Calculated properties

PBEsol+D3(BJ) predicts that Ba3CaTe4 (Cmmm) has a volume of 38 Å³ per atom.
PBEsol predicts that CsCdHgGaSe4 (C2) has a mean electron effective mass of 0.20 electron masses.
HISS gives Ca2CuNiGe2 (calcium copper nickel germanide) (P-4m2, #115) an elastic constant C33 of 94.56 GPa, an elastic constant C44 of 35.40 GPa, a Poisson's ratio (Hill average) of 0.237, a longitudinal speed of sound in a polycrystal of 4.857 km/s, a transverse speed of sound in a polycrystal of 2.851 km/s and an elastic Debye temperature of 348.6 K.
In the lab, HfB2 (P6/mmm) shows a band gap of 0 eV (a metal, no gap). optB86b-vdW gives AlB2-type hafnium diboride (P6/mmm, #191) a computed band gap of 0.0 eV.
r²SCAN+D3(BJ)-ATM gives CsLaS2O8 (P-3m1, #164) a formation energy of -2.3 eV per atom.
HSE06 gives CuBiOTe (P4/nmm, #129) (uniaxial strain ∥ [100]: -0.75%) a computed smallest direct gap of 0.771 eV, an energy relative to the unstrained cell of 0.376 meV/atom and a uniaxial stress, positive in tension of -0.826 GPa.
PBEsol gives NiLi3 intermetallic (P4/mmm, #123) an elastic Debye temperature of 309.4 K.
r²SCAN+rVV10 gives Rh4S3OCl4 (P3m1, #156) a lowest optical phonon at the zone centre (negative if imaginary) of 132.1 cm⁻¹.
MACE-MPA-0 (machine-learned potential) predicts that MgHg3S2Te2 (R3m) (-1% biaxial strain in the (0001) plane) (remark: without LO-TO splitting) has a highest zone-center phonon frequency of 258 cm⁻¹.
PBEsol predicts that LuO2 (C2/m) has a highest zone-centre vibration of the computed cell of 895.7 cm⁻¹.
PET-OMat-S (machine-learned potential) gives YScAg2 intermetallic (Fm-3m, #225) a shear modulus (Hill average) of 20.06 GPa, a Young's modulus (Hill average) of 54.76 GPa, an elastic constant C11 of 84.11 GPa, an elastic constant C12 of 59.17 GPa, an elastic constant C44 of 27.59 GPa and a Poisson's ratio (Hill average) of 0.365.
PET-MAD-S 1.6 (machine-learned potential) gives IrPtCu6 intermetallic (P4/mmm, #123) a formation energy of 0.0 eV per atom.
RS-DDH predicts that ordered Si1.5Ge0.5C3 (Cm, #8) (-0.75% (100) biaxial strain) has a computed band gap of 1.3 eV.
HSE06 gives PtSn (P63/mmc) (on the lattice of TiSn) a density of states within about 0.2 eV of the Fermi level of 0.287 states/eV per atom and a mean Fermi velocity of 10.01 10⁵ m/s.
r²SCAN+D4 gives Ac3O4Br (P4/mmm) a computed smallest direct gap of 3.109 eV.
LDA (VWN) gives lanthanum lutetium oxide (LaLuO3) (P-6m2, #187) a mean electron effective mass of 0.51 electron masses.
r²SCAN+D3(BJ)-ATM predicts that HfNb2Au9 (P-3m1) (remark: doubtful: a missing or small moment may come from starting with too little spin, or none) has a formation energy of 0.1 eV per atom.
r²SCAN+D4 gives RbK2Cu3As2 (rubidium potassium copper arsenide) (R-3m, #166) a hole mass (harmonic mean over directions) of 0.771 m_e.
PET-MAD-S 1.6 (machine-learned potential) predicts that ordered AlP0.5As0.5 (P3m1, #156) (under 1 GPa) has a mean lattice thermal conductivity at 300 K of 65.96 W/(m K), a lattice thermal conductivity across the c axis at 300 K of 73.06 W/(m K), a lattice thermal conductivity along the c axis at 300 K of 51.76 W/(m K) and a mean lattice thermal conductivity at 300 K with a single isotope of each element of 65.96 W/(m K).
rVV10 predicts that ordered GeS0.5Te1.5 (Cm, #8) (+0.8% (001) biaxial strain) (remark: doubtful: a label or description may not fit the structure that was computed) has a volume of 33 Å³ per atom.
HSE06 gives MgCdZnTe2Se (C2) a computed band gap of 2.1 eV.
HSE06+D3(BJ) gives Ge4AsP3Se4 (P1, #1) a formation energy of -0.1 eV per atom.
r2SCAN gives MgZrN2 (magnesium zirconium nitride) (R-3m, #166) (under 15 GPa) (remark: without LO-TO splitting) a highest zone-center phonon frequency of 689 cm⁻¹.
r2SCAN gives Zn3Se2Te (Imm2) (+1.5% biaxial strain in the (001) plane) a volume of 25 Å³ per atom.
PBEsol gives CMn2 (P-3m1) (on the lattice of CV2) (remark: without LO-TO splitting) a highest zone-center phonon frequency of 565 cm⁻¹.
WC predicts that Ruddlesden-Popper Ba2ZrO4 (I4/mmm, #139) has a computed smallest direct gap of 3.157 eV.
PBEsol predicts that Ca6S5Te (C2/m) has a formation energy of -2.1 eV per atom.
PBEsol gives NaLiRaSnSe4 (I-4, #82) (uniaxial strain ∥ [001]: +1.2%) a static dielectric constant of 11.
PBEsol+DMFT gives Ir5Rh intermetallic (P4/mmm, #123) a largest lasting moment of a d shell in the paramagnet of 0.092 μB, a largest instantaneous moment of a d shell of 1.290 μB and a mass enhancement of the quasiparticles of 1.036.
In the lab, Ta3Au (Pm-3n) shows a volume of 17.78 Å³/atom (diffraction). PET-OMat-S (machine-learned potential) predicts that A15 Ta3Au has a volume of 18 Å³ per atom.
PET-OMat-S (machine-learned potential) gives AuAlSiSe4 (I-4) (remark: without LO-TO splitting) a highest zone-center phonon frequency of 400 cm⁻¹.
PBEsol gives SrMgAg2Ga2 intermetallic (P-3m1, #164) (remark: without LO-TO splitting) a highest zone-center phonon frequency of 223 cm⁻¹.